Task: estimate the PBEsol result for a (1 1 0)-oriented surface of sinoite (disilicon dinitride oxide) (18.8-Å-thick slab).
Answer: mean distance to the nearest neighbour 1.663 Å, distance between the film's outermost nuclei 17.21 Å and shortest distance between two atoms 1.607 Å

Q: What does PBEsol give for a neutral As vacancy (site 3 of 5) in In4AlAs5 (space group Cm) (30-atom cell) (remark: doubtful)?
A: The net spin moment of the cell is 0.000 μB and the largest spin moment on one atom is 0.000 μB.

Experiment gives undoped SnS1.25Se0.75 (alloy, P-3m1) an optical gap of 1.71 eV (300 K, piezoreflectance).
Task: estimate the HSE06 result for the Nb_{Sn} defect (next to 3 S and 3 Se) in ordered SnS1.25Se0.75 (space group #160) (1/8 substitution).
Answer: calculated widest gap near the Fermi level 0.468 eV, calculated gap between filled and empty levels 0.297 eV, net spin moment of the cell 1 μB and largest spin moment on one atom 0.665 μB

Task: estimate the LDA result for a (11-20)-oriented surface of ordered Mg0.5Cd0.5Se (space group #156) (6.5-Å-thick slab).
Answer: ionization energy 6.13 eV

Task: estimate the PBEsol result for a (1 1 0)-oriented surface of Mn-Zn compound MnZn (space group #221) (6.2-Å-thick slab).
Answer: mean distance to the nearest neighbour 2.545 Å, distance between the film's outermost nuclei 4.343 Å and shortest distance between two atoms 2.542 Å

Task: estimate the PBE result for a (0 0 1)-oriented surface of Nb-W compound NbW (space group #11) (5.3-Å-thick slab).
Answer: surface energy 2.71 J/m2

Q: What does rVV10 give for a neutral Ge vacancy in GeSi2C2Sn (space group P3m1) (24-atom cell)?
A: The density of states within about 0.4 eV of the Fermi level is 0.171 states/eV per atom.

Q: What does PBE give for the hafnium titanium vanadium nitride HfTiVN3 (space group #156) (remark: doubtful)?
A: The elastic constant C33 is 448.2 GPa, the elastic constant C44 is 194.4 GPa, the Poisson's ratio (Hill average) is 0.247, the longitudinal speed of sound in a polycrystal is 7.422 km/s, the transverse speed of sound in a polycrystal is 4.299 km/s and the elastic Debye temperature is 658.0 K.

When HgSe (F-43m) is measured, the ionisation energy is 5.8 eV (photoelectric threshold).
Q: What does PBE give for a (11-20)-oriented surface of wurtzite mercury selenide (6.6-Å-thick slab)?
A: The ionization energy is 5.58 eV.

Task: estimate the r2SCAN+D3(BJ) result for α-SnO (space group P4/nmm).
Answer: density of states within about 0.4 eV of the Fermi level 0.032 states/eV per atom

Task: estimate the vdW-DF-cx+U result for N substituting for O (site 2 of 3) in CrO3 (space group Ama2) (16.7% N).
Answer: net spin moment of the cell 1 μB and largest spin moment on one atom 0.639 μB

Task: estimate the LDA result for a (11-20)-oriented surface of ordered Sc0.5Ga0.5N (space group #156) (6.7-Å-thick slab).
Answer: ionization energy 4.58 eV

Task: estimate the PBEsol result for ordered GaAl0.5In0.5O3 (space group #146) (remark: doubtful: it includes the strain energy of another functional's geometry).
Answer: formation energy -2.22 eV/atom

Q: What does PBE give for a (110) thin film of Co-Pt compound CoPt (about 11 Å thick, with palladium in place of the outermost platinum)?
A: The density of states within about 0.2 eV of the Fermi level is 1.277 states/eV per atom, the spin polarisation near the Fermi level is -72.53 % and the largest spin moment on one atom is 2.031 μB.

Q: What does PBE0@PBE give for NaLiZrMoO6 (space group #146)?
A: The calculated band gap is 4.99 eV.

Q: What does PBE+D3(BJ) give for a 2D sheet of hafnium zirconium sulfide Hf2ZrS6 (space group #162) (4L)?
A: The electron affinity is 5.31 eV.

Task: estimate the PBEsol result for a 2D sheet of ordered GeS0.5Se0.5.
Answer: ionization energy 4.37 eV

Q: What does optB88-vdW give for a neutral Hf vacancy in HfSSe (space group P3m1) (27-atom cell, from the pure elements) (remark: doubtful: it includes the strain energy of another functional's geometry)?
A: The formation energy is 7.41 eV.

Q: What does PET-MAD-S 1.6 (machine-learned potential) give for γ-germanium nitride (space group #227)?
A: The volume is 9.9 Å³/atom.

Task: estimate the r2SCAN result for a (1 0 0)-oriented surface of ε-Ag3Sn (4.8-Å-thick slab).
Answer: density of states within about 0.2 eV of the Fermi level 0.477 states/eV per atom

Q: What does LDA give for a (0 0 1)-oriented surface of aluminum tantalate (space group #12) (12.3-Å-thick slab)?
A: The electron affinity is 3.64 eV.

Task: estimate the PET-OMAD-S (machine-learned potential) result for the C_{Ge} defect (next to 2 Ge and 2 Si) in ordered Si0.5Ge0.5 (space group #119) (-0.8% (001) epitaxial strain, dopant fraction 1/15).
Answer: substitution energy 1.34 eV

Task: estimate the r2SCAN result for a (001) thin film of Ta3GeSi5 (approximately 13 Å in thickness, {0001}-oriented with respect to the parent hexagonal axes).
Answer: density of states within about 0.2 eV of the Fermi level 0.594 states/eV per atom

Experiment gives YTaO4 (P2/c) a volume of 12.25 Å³/atom (diffraction).
Task: estimate the PBEsol result for YTaO4 (space group P21).
Answer: volume 11.7 Å³/atom

Q: What does r2SCAN give for the Vac_{Li}⁰ defect (6-fold site) in lithium manganese vanadium oxide Li2MnV3O8 (space group #146) (28 atoms/cell)?
A: The calculated gap between filled and empty levels is 0.000 eV.

Task: estimate the PBE result for the Pb_{Li} defect (next to 8 Li) in lithium antimonide (space group #225) (Pb doping level: 8.33%).
Answer: calculated gap between filled and empty levels 0.000 eV

As measured, W (Im-3m) has a band gap of 0 eV (a metal, no gap).
Q: What does rVV10 give for bcc tungsten?
A: The calculated band gap is 0.00 eV.

Task: estimate the HSE06 result for ordered Cd0.5Zn0.5Te (space group #156).
Answer: calculated smallest direct gap 1.701 eV

Task: estimate the PBE result for the Nb_{i}⁰ defect in titanium niobium aluminum carbide Ti3NbAl2C2 (space group #156) (32 atoms/cell).
Answer: density of states within about 0.4 eV of the Fermi level 0.477 states/eV per atom

Q: What does PBE give for a (11-20)-oriented surface of lithium borocarbide (space group #194) (6.9-Å-thick slab)?
A: The mean distance to the nearest neighbour is 1.732 Å, the distance between the film's outermost nuclei is 6.210 Å and the shortest distance between two atoms is 1.403 Å.

Task: estimate the rev-vdW-DF2 result for GeSb2Se2Te2 (space group #160).
Answer: volume 28.5 Å³/atom

Q: What does PBE give for a (11-20)-oriented surface of ordered In0.5Ga0.5P (space group #156) (4.0-Å-thick slab)?
A: The surface energy is 0.44 J/m2.